Calculated properties

NaHgBr2 (R-3m) / DFT (r2SCAN) / formation energy per atom: -0.99 eV/atom
TaZr2C2N (P3m1) / DFT-PBE (remark: doubtful: it includes the strain energy of another functional's geometry) / formation energy per atom: -1.15 eV/atom
rhombohedral Cu2Se (R-3m) / PBE+D3 / atomic volume: 19.9 Å^3/atom [expt.: Cu2Se (F-43m): volume = 16.60 Å³/atom (diffraction)]
rhombohedral LaSc2BiO6 (R3) / DFT-PBEsol / electron effective mass m*: 0.68 mₑ
monoclinic GaAl5N6 (Pm) / DFT (r2SCAN) (remark: doubtful) / electron effective mass m*: 0.38 mₑ
HfTiN2 (P-6m2), on the lattice of HfZrN2 / DFT-PBEsol / average DOS within approximately ±0.2 eV of the Fermi level: 0.313 states/eV per atom
MgO (Pm-3n) / DFT (LDA) / atomic volume: 14.3 Å^3/atom [expt.: MgO (Fm-3m): volume = 9.34 Å³/atom (300 K, diffraction)]
tetragonal Y2O2Te (I4/mmm) / DFT-PBE / atomic volume: 19.4 Å^3/atom
8H-ZnS (P63mc), -3% biaxial strain parallel to (0001) / GLLB-SC / calculated VBM–CBM gap: 3.73 eV [expt.: unstrained ZnS (8H, P63mc): band gap = 3.83 eV]
L12 Fe3Pt (Pm-3m), ε_[001] = -1%, uniaxial / DFT-PBEsol / average DOS within approximately ±0.2 eV of the Fermi level: 1.156 states/eV per atom / spin polarization near E_F: -35.62 % / largest local magnetic moment (spin contribution): 2.529 μB / strain-induced change in total energy: 0.289 meV atom⁻¹ / uniaxial stress (tension positive): -0.717 GPa [expt.: unstrained Fe3Pt (Pm-3m): ordered moment = 2.7 μB (for Fe)]
rhombohedral ordered Al0.5InGa0.5O3 (R3) / DFT (LDA) / formation energy per atom: -2.34 eV/atom
tetragonal Cr2Tl (I4/mmm) / DFT-PBEsol / lowest zone-centre optic mode frequency (negative when imaginary): 126.1 cm-1